Formula, Symmetry, Case, Functional, Result, lab value
Bi2 O10 Sb1 Ta1, "P4mm, tetragonal", -, TPSS, density of states within about 0.4 eV of the Fermi energy 0.225 states/eV per atom, -
C1 Ge1 Sn2, "R3m, rhombohedral", under biaxial strain of +2.25% in the (0001) plane, DFT-PBE, theoretical VBM–CBM gap 0.00 eV, -
Mg4 Se1 Te3, "P4̄m2, tetragonal", -, PBE+D3, cell volume per atom 32.0 A^3/atom, -
B2 PtMn, "Pm3̄m, cubic", under 10 GPa, DFT-PBE, cell volume per atom 14.4 A^3/atom, PtMn (P4/mmm) at ambient pressure: volume = 14.66 Å³/atom (diffraction)